Simulation summary

rutile VO2 [P42/mnm], -2.25% uniaxial strain along [110], other dimensions held
functional: MN15-L
net magnetic moment: 0.33 μB/atom

LiICl<sub>2</sub> [No. 194], P = 2 GPa
functional: rSCAN
hole mass (harmonic mean over directions): 0.776 m_e

Nb<sub>10</sub>Sn<sub>7</sub> [No. 162]
functional: HSE06
elastic constant C33: 128.5 GPa
elastic constant C44: 68.42 GPa
Poisson's ratio (Hill average): 0.303
longitudinal speed of sound in a polycrystal: 4.827 km/s
transverse speed of sound in a polycrystal: 2.567 km/s
elastic Debye temperature: 317.5 K

CaFe<sub>2</sub>BiO<sub>6</sub> [No. 146], non-spin-polarized
functional: r²SCAN
volume: 10.5 Å³/atom

Pd<sub>5</sub>Ag<sub>2</sub>Te [No. 107], uniaxial [001] strain of -2.4%
functional: r²SCAN
mean transverse strain: 1.182 %

Cd3MnS3Se [Amm2]
functional: LDA
net magnetic moment: 0.62 μB/atom

Co<sub>4</sub>Cu<sub>3</sub> [No. 139]
functional: PBEsol
density of states within about 0.2 eV of the Fermi level: 0.946 states/eV per atom
spin polarisation near the Fermi level: -61.84 %
shear modulus (Hill average): 82.77 GPa
Young's modulus (Hill average): 217.8 GPa
elastic constant C11: 328.0 GPa
elastic constant C12: 80.41 GPa

Ru<sub>2</sub>CoNi<sub>2</sub>Al<sub>3</sub> [No. 160], uniaxial [1-100] strain of +2%
functional: HSE06
remark: doubtful: the cells may be in different spin or electronic states, so their differences needn't come from the stated change
density of states within about 0.2 eV of the Fermi level: 0.246 states/eV per atom
spin polarisation near the Fermi level: -2.67 %
largest spin moment on one atom: 2.354 μB

Cd<sub>2</sub>Pb<sub>3</sub>SnS<sub>6</sub> [No. 156]
functional: LDA
mean electron effective mass: 0.24 m_e

LaHfBiO<sub>6</sub> [No. 149]
functional: r²SCAN
remark: doubtful
hole mass (harmonic mean over directions): 3.423 m_e

C40 TiSi2 [P6222], +2% biaxial strain in the (10-10) plane
functional: r²SCAN
density of states within about 0.2 eV of the Fermi level: 0.383 states/eV per atom
energy relative to the unstrained cell: 13.35 meV/atom
mean in-plane stress, positive in tension: 7.428 GPa

Cu<sub>4</sub>AgAl [No. 12]
functional: PBEsol
mean distance from the Ag site to its 12 nearest neighbours: 2.642 Å

BaSr<sub>3</sub>Au<sub>4</sub>Si<sub>4</sub> [No. 12]
functional: LDA
density of states within about 0.4 eV of the Fermi level: 0.656 states/eV per atom

TiZrCN [No. 160]
functional: PBEsol
density of states within about 0.2 eV of the Fermi level: 0.300 states/eV per atom
mean Fermi velocity: 6.635 10⁵ m/s

MoPt<sub>5</sub> [No. 189]
functional: PBEsol
density of states within about 0.2 eV of the Fermi level: 1.186 states/eV per atom

Ti<sub>3</sub>Te<sub>4</sub> [No. 12], P = 1.5 GPa
functional: GAM
density of states within about 0.2 eV of the Fermi level: 0.833 states/eV per atom

FeSnAl [No. 107], using the FeGaAl cell parameters
functional: r²SCAN
theoretical band gap: 0.00 eV

UReB<sub>3</sub> [No. 194], +3.6% biaxial strain parallel to (0001)
functional: r²SCAN
lowest optical phonon at the zone centre (negative if imaginary): 120.8 cm⁻¹

Zr<sub>4</sub>C<sub>2</sub>AsSe [No. 187]
functional: HSE06
density of states within about 0.2 eV of the Fermi level: 0.306 states/eV per atom

Nb<sub>2</sub>Mo<sub>5</sub> [No. 12]
functional: HSE06
formation energy: -0.11 eV/atom

MgAl2PbO6 [P-3m1]
functional: TM
reflectance at 589 nm: 9.414 %
refractive index at 589 nm: 1.859
extinction coefficient at 589 nm: 0.185
refractive index at 193 nm: 2.207
extinction coefficient at 193 nm: 0.547

MgHg2Zn2Se5 [C2221]
functional: r²SCAN
formation energy: -0.71 eV/atom

TaMoIr<sub>2</sub>Co<sub>4</sub> [No. 65], uniaxial [001] strain of -0.75%
functional: PBEsol
longest distance from Co to its first shell of neighbours: 2.643 Å
mean transverse strain: 0.254 %

L12 Ni<sub>3</sub>Sn
functional: r²SCAN
density: 9.730 g/cm³
mean distance to the nearest neighbour: 2.610 Å
lattice constant a: 3.692 Å
mean distance from the Ni site to its 12 nearest neighbours: 2.610 Å
experiment: a = 3.734 Å (single crystal, single-crystal X-ray diffraction)